DFT results

formula	symmetry	system	theory	result	expt.
Hf₂MnPt₉	#123	AFM, alternating (001) planes	DFT-PBEsol	length of lattice vector a 3.960 angstrom; c lattice constant 11.81 angstrom; mass density 19.44 g/cm^3; mean nearest-neighbour distance 2.777 angstrom	-
Ti₂W₂CoPt₃Si₈	#12	external pressure of 4 GPa	DFT-PBEsol	length of lattice vector a 9.463 angstrom; unit cell dimension b 6.682 angstrom; c lattice constant 8.418 angstrom; mass density 10.00 g/cm^3; mean nearest-neighbour distance 2.413 angstrom; shortest Pt–neighbor distance in the first coordination shell 2.434 angstrom	-
Ba₂Sc₂O₅	#55	-	hybrid DFT (HSE06)	length of lattice vector a 5.971 angstrom; unit cell dimension b 11.82 angstrom; c lattice constant 3.986 angstrom; mass density 5.251 g/cm^3; mean nearest-neighbour distance 2.164 angstrom; longest Ba–neighbour distance in the first coordination sphere 2.962 angstrom	-
Rb2Ge3Te5	C2/m	-	DFT (r2SCAN)	length of lattice vector a 16.97 angstrom; unit cell dimension b 4.346 angstrom; c lattice constant 11.33 angstrom; mass density 4.671 g/cm^3; mean nearest-neighbour distance 2.917 angstrom; interaxial angle β in the conventional cell 119.1 deg	-
Mg₂OS	#59	-	DFT-PBEsol	length of lattice vector a 3.515 angstrom; unit cell dimension b 4.004 angstrom; c lattice constant 7.840 angstrom; mass density 2.910 g/cm^3; mean nearest-neighbour distance 2.146 angstrom	-
As2SSe2	C2/m	at 1 GPa	r2SCAN+D3(BJ)	length of lattice vector a 13.34 angstrom; unit cell dimension b 3.662 angstrom; c lattice constant 9.290 angstrom; mass density 5.003 g/cm^3; mean nearest-neighbour distance 2.403 angstrom; shortest S–neighbor distance in the first coordination shell 2.324 angstrom	-
Mg₂CdZn₄O₇	#160	uniaxially strained by -3% along [0001]	DFT (r2SCAN)	length of lattice vector a 3.291 angstrom; c lattice constant 54.98 angstrom; mass density 5.163 g/cm^3; mean nearest-neighbour distance 1.967 angstrom; shortest O–neighbor distance in the first coordination shell 1.936 angstrom; longest O–neighbour distance in the first coordination sphere 2.196 angstrom	-
FeIr2Co	Pmmn	-	DFT-PBEsol	length of lattice vector a 4.157 angstrom; unit cell dimension b 5.310 angstrom; c lattice constant 4.431 angstrom; mass density 16.95 g/cm^3; mean nearest-neighbour distance 2.533 angstrom; shortest Fe–neighbor distance in the first coordination shell 2.533 angstrom	-
TiSSe	#5	ordered, space group I212121	DFT (r2SCAN)	length of lattice vector a 8.024 angstrom; unit cell dimension b 10.29 angstrom; c lattice constant 5.634 angstrom; mass density 3.185 g/cm^3; mean nearest-neighbour distance 2.314 angstrom	-
ZrTaSe₂Te₂	#164	external pressure of 1.5 GPa	r2SCAN+D3(BJ)	length of lattice vector a 3.704 angstrom; c lattice constant 12.68 angstrom; mass density 7.554 g/cm^3; mean nearest-neighbour distance 2.729 angstrom; shortest Ta–neighbor distance in the first coordination shell 2.785 angstrom; longest Ta–neighbour distance in the first coordination sphere 2.785 angstrom	-
SeOCl₂	#11	external pressure of 0.5 GPa	r2SCAN+D3(BJ)	length of lattice vector a 4.152 angstrom; unit cell dimension b 10.42 angstrom; c lattice constant 4.344 angstrom; mass density 2.937 g/cm^3; mean nearest-neighbour distance 1.927 angstrom; shortest Se–neighbor distance in the first coordination shell 1.610 angstrom	-
smithsonite (ZnCO3)	R-3c	-	DFT-PBEsol	length of lattice vector a 4.665 angstrom; c lattice constant 14.88 angstrom; mass density 4.454 g/cm^3; mean nearest-neighbour distance 1.456 angstrom	a = 4.653 Å (smithsonite), density 4.398 g/cm³ (rhombohedral)
RhSn₂	#140	+1% equibiaxial strain in (001)	DFT (r2SCAN)	length of lattice vector a 6.501 angstrom; c lattice constant 5.680 angstrom; mass density 9.416 g/cm^3; mean nearest-neighbour distance 2.819 angstrom; shortest Rh–neighbor distance in the first coordination shell 2.819 angstrom; longest Rh–neighbour distance in the first coordination sphere 2.840 angstrom	unstrained RhSn2 (CoGe2 type): density 9.39 g/cm³ (low-temperature form); unstrained RhSn2 (CuAl2 type, I4/mcm): a = 6.411, c = 5.654 Å
TiRe2S4Se2	P3m1	at 4 GPa	r2SCAN+D3(BJ)	length of lattice vector a 3.288 angstrom; c lattice constant 17.84 angstrom; mass density 7.021 g/cm^3; mean nearest-neighbour distance 2.422 angstrom; shortest Se–neighbor distance in the first coordination shell 2.501 angstrom; longest Se–neighbour distance in the first coordination sphere 2.509 angstrom	-
Pd₄AuCuSn₄	#6	uniaxially strained by +1.2% along [010]	DFT (r2SCAN)	length of lattice vector a 5.525 angstrom; unit cell dimension b 4.512 angstrom; c lattice constant 7.624 angstrom; mass density 10.15 g/cm^3; mean nearest-neighbour distance 2.653 angstrom; shortest Pd–neighbor distance in the first coordination shell 2.569 angstrom	-
Ga3Al2As5	I-4m2	-1% biaxial strain in the (001) plane	DFT (r2SCAN)	length of lattice vector a 3.974 angstrom; c lattice constant 28.55 angstrom; mass density 4.697 g/cm^3; mean nearest-neighbour distance 2.446 angstrom; shortest Ga–neighbor distance in the first coordination shell 2.445 angstrom; longest Ga–neighbour distance in the first coordination sphere 2.449 angstrom	-
WCo₂Zn	#123	-0.8% equibiaxial strain in (001)	DFT (r2SCAN)	length of lattice vector a 2.681 angstrom; c lattice constant 6.710 angstrom; mass density 12.64 g/cm^3; mean nearest-neighbour distance 2.510 angstrom; shortest Zn–neighbor distance in the first coordination shell 2.489 angstrom; longest Zn–neighbour distance in the first coordination sphere 2.681 angstrom	-
Co6Mg3Al2Si	Immm	-	DFT (r2SCAN)	length of lattice vector a 4.055 angstrom; unit cell dimension b 5.738 angstrom; c lattice constant 12.16 angstrom; mass density 5.970 g/cm^3; mean nearest-neighbour distance 2.447 angstrom; shortest Mg–neighbor distance in the first coordination shell 2.461 angstrom	-
C₁₁H₁₅CuCl₂N₂O₂	#1	-	r2SCAN+D3(BJ)	length of lattice vector a 5.784 angstrom; unit cell dimension b 6.143 angstrom; c lattice constant 9.633 angstrom; mass density 1.787 g/cm^3; mean nearest-neighbour distance 1.202 angstrom; longest H–neighbour distance in the first coordination sphere 1.096 angstrom	-
Zr4BN3	Pm-3m	at 2 GPa	DFT (r2SCAN)	length of lattice vector a 4.643 angstrom; mass density 6.930 g/cm^3; mean nearest-neighbour distance 2.322 angstrom; shortest N–neighbor distance in the first coordination shell 2.322 angstrom; longest N–neighbour distance in the first coordination sphere 2.322 angstrom; volumetric strain -0.835 %	-
Ag₃BiSe₄	#121	-1.2% equibiaxial strain in (001)	DFT (r2SCAN)	length of lattice vector a 6.031 angstrom; c lattice constant 12.38 angstrom; mass density 6.256 g/cm^3; mean nearest-neighbour distance 2.622 angstrom; shortest Se–neighbor distance in the first coordination shell 2.609 angstrom; longest Se–neighbour distance in the first coordination sphere 2.711 angstrom	-
CH2N4	P1	-	rev-vdW-DF2	length of lattice vector a 3.572 angstrom; unit cell dimension b 4.671 angstrom; c lattice constant 4.907 angstrom; mass density 1.625 g/cm^3; mean nearest-neighbour distance 1.177 angstrom	a = 3.725, b = 4.773, c = 4.936 Å (293 K, X-ray diffraction, on the paper's own axes)
SnSi7C8	R3m	-	DFT (r2SCAN)	length of lattice vector a 3.139 angstrom; c lattice constant 61.87 angstrom; mass density 3.881 g/cm^3; mean nearest-neighbour distance 1.893 angstrom; shortest C–neighbor distance in the first coordination shell 1.838 angstrom; longest C–neighbour distance in the first coordination sphere 2.041 angstrom	-
SeO2	P42/mbc	-	r2SCAN+D3(BJ)	length of lattice vector a 8.288 angstrom; c lattice constant 5.068 angstrom; mass density 4.234 g/cm^3; mean nearest-neighbour distance 1.695 angstrom; shortest O–neighbor distance in the first coordination shell 1.639 angstrom; longest O–neighbour distance in the first coordination sphere 1.807 angstrom	a = 8.37, c = 5.062 Å (tetragonal), density 4.161 g/cm³ (downeyite, X-ray)
Ti2CuAl2	I4mm	-	DFT (r2SCAN)	length of lattice vector a 2.848 angstrom; c lattice constant 18.46 angstrom; mass density 4.728 g/cm^3; mean nearest-neighbour distance 2.673 angstrom; shortest Al–neighbor distance in the first coordination shell 2.522 angstrom; longest Al–neighbour distance in the first coordination sphere 2.848 angstrom	-
TaW2Ag	Fm-3m	-	DFT (r2SCAN)	length of lattice vector a 6.442 angstrom; mass density 16.31 g/cm^3; mean nearest-neighbour distance 2.789 angstrom	-
Rb3Cs3Cd6AsP5	P31m	-2.25% uniaxial strain along [1-100]	hybrid DFT (HSE06)	length of lattice vector a 7.604 angstrom; c lattice constant 11.25 angstrom; mass density 4.528 g/cm^3; mean nearest-neighbour distance 2.947 angstrom; shortest Cs–neighbor distance in the first coordination shell 3.836 angstrom; longest Cs–neighbour distance in the first coordination sphere 3.940 angstrom	-
Ga₄PAsSb₂	#38	external pressure of 1 GPa	DFT (r2SCAN)	length of lattice vector a 4.116 angstrom; unit cell dimension b 8.226 angstrom; c lattice constant 11.65 angstrom; mass density 5.290 g/cm^3; mean nearest-neighbour distance 2.470 angstrom	-
Ge₇Si₄C₃	#160	-	DFT (r2SCAN)	length of lattice vector a 3.641 angstrom; c lattice constant 62.92 angstrom; mass density 4.529 g/cm^3; mean nearest-neighbour distance 2.126 angstrom	-
Na₂FeH₄	#69	magnetic configuration: parallel	DFT-PBEsol	length of lattice vector a 4.818 angstrom; unit cell dimension b 4.819 angstrom; c lattice constant 11.23 angstrom; mass density 2.696 g/cm^3; mean nearest-neighbour distance 1.857 angstrom	-
LaRu₂FeO₆	#146	-2.4% equibiaxial strain in (0001)	DFT (r2SCAN)	length of lattice vector a 5.283 angstrom; c lattice constant 14.32 angstrom; mass density 7.094 g/cm^3; mean nearest-neighbour distance 2.034 angstrom; shortest Fe–neighbor distance in the first coordination shell 2.018 angstrom; longest Fe–neighbour distance in the first coordination sphere 2.131 angstrom	-
Ca₃SiO	#62	external pressure of 1.5 GPa	hybrid DFT (HSE06)	length of lattice vector a 6.604 angstrom; unit cell dimension b 9.350 angstrom; c lattice constant 6.624 angstrom; mass density 2.668 g/cm^3; mean nearest-neighbour distance 2.495 angstrom; shortest Si–neighbor distance in the first coordination shell 3.089 angstrom	Ca3SiO (Pnma): a = 6.666, b = 9.426, c = 6.676 Å (diffraction, on the paper's own axes)